First-principles data

inverse perovskite Sr3SnO, [110], [001] shear strain component = +4.5% by SOGGA11-X → calculated bandgap energy 1.5 eV
Kr (Im-3m, no. 229) by r2SCAN+D4 → calculated bandgap energy 8.1 eV; vs observed: Kr (solid, Fm-3m): band gap = 11.61 eV
Hf3TiBi2As2 (P3m1) by hybrid DFT (HSE06) → calculated bandgap energy 0.0 eV
intermetallic Ti4W5 (I4/mmm, no. 139), +2.4% [100] uniaxial strain by hybrid DFT (HSE06) → calculated bandgap energy 0.0 eV
cesium rubidium mercury telluride CsRbHgTe (P-43m, no. 215) by PBEsol+D3(BJ) → calculated bandgap energy 1.9 eV
LaAlP2O6 (R-3m, no. 166), external pressure of 10 GPa by QSGW (remark: doubtful: the k-points may have missed a band edge, or a crossing of bands) → calculated bandgap energy 6.3 eV
intermetallic Au2Pb3 (P6_3/mmc, no. 194), +1% biaxial strain in (0001), no Poisson relaxation by hybrid DFT (HSE06) → calculated bandgap energy 0.0 eV
Sr8SnPbO12 (R-3), +2% uniaxial strain along [11-20] by AM05 → calculated bandgap energy 2.3 eV
aluminum titanium nitride Al2TiN3 (Cmmm, no. 65), same cell size and shape as Sc2TiN3 by WC → calculated bandgap energy 0.0 eV
indium gallium arsenide In2GaAs3 (C2/m, no. 12), (001)-plane biaxial strain: +1% by TASK → calculated bandgap energy 0.0 eV
Hf4CrFe3 (P4/mmm) by PBEsol+DMFT → calculated bandgap energy 0.0 eV
C28H16N2 (C2/c), at 6 GPa by DD-RSH-CAM → calculated bandgap energy 2.6 eV
CSe2 (P4_2/mnm, no. 136), external pressure of 4 GPa by r2SCAN0 → calculated bandgap energy 2.8 eV
Ge3SSe3Te2 (P3m1, no. 156), (0001)-plane biaxial strain: -1.2% by HSE06+D3(BJ) → calculated bandgap energy 0.0 eV
intermetallic SrAu2Ga2 (Fddd, no. 70) by DFT (PBEsol) → calculated bandgap energy 0.0 eV
C14H6Br2O2 (P-1, no. 2), external pressure of 8 GPa by HSE06+D3(BJ) (remark: doubtful: the cell isn't fully relaxed) → calculated bandgap energy 1.7 eV
Mo4TiSSe9 (P3m1) by rVV10 → calculated bandgap energy 0.0 eV
HgZn5STe3Se2 (Pm, no. 6) by hybrid DFT (HSE06) → calculated bandgap energy 1.2 eV
D022 TaPd3 (I4/mmm), +2.4% uniaxial strain along [100] by rSCAN → calculated bandgap energy 0.0 eV
Hf2PtS2Se4 (Cm), +2% uniaxial strain along [001] by LAK → calculated bandgap energy 1.2 eV
Hf2ZrSe4Te2 (Cm, no. 8), external pressure of 2 GPa by HSE06+D3(BJ) (remark: doubtful) → calculated bandgap energy 0.2 eV
alpha-cristobalite GeO2 by AK13 → calculated bandgap energy 5.1 eV; vs observed: GeO2 (rutile, P42/mnm): band gap = 4.6 eV
SO3 (P-42_1c, no. 114), external pressure of 2 GPa by rev-vdW-DF2 → calculated bandgap energy 5.2 eV
HfS2 (R-3m) by hybrid DFT (HSE06) → calculated bandgap energy 1.9 eV; vs observed: HfS2 (1T, CdI2-type, P-3m1): band gap = 1.99 eV (300 K, optical absorption)
titanium gallium nitride Ti2GaN (P6_3/mmc, no. 194), -0.8% [1-100] uniaxial strain by DFT (PBEsol) → calculated bandgap energy 0.0 eV
AgNCO (P2_1/m, no. 11), external pressure of 4.5 GPa by rev-vdW-DF2 → calculated bandgap energy 3.1 eV
intermetallic Li8Ag (I4/mmm, no. 139) by HSE12s → calculated bandgap energy 0.0 eV
C6H16ClIN2Zn (C2/c, no. 15), external pressure of 3 GPa by HSE06+D3(BJ) → calculated bandgap energy 6.1 eV
S (Pnnm, no. 58), (010)-plane biaxial strain: +0.8% by HSE12 → calculated bandgap energy 3.6 eV; vs observed: unstrained S (Fddd): band gap = 2.5 eV
Si (C2/m, no. 12) by DFT (LDA) → calculated bandgap energy 0.1 eV; vs observed: Si (diamond, Fd-3m): band gap = 1.11 eV (298 K)
barium scandium gold telluride BaScAuTe3 (Cmcm, no. 63), (001)-plane biaxial strain: -1.6% by DFT (PBEsol) (remark: doubtful: the gap is so narrow that the bands may be crossed or inverted) → calculated bandgap energy 0.1 eV
scandium oxide Sc2O3 (Pbca, no. 61), +3.6% biaxial strain in (100), no Poisson relaxation by r2SCAN+D3(BJ) → calculated bandgap energy 4.4 eV; vs observed: unstrained Sc2O3 (Ia-3): band gap = 6.0 eV (approximate)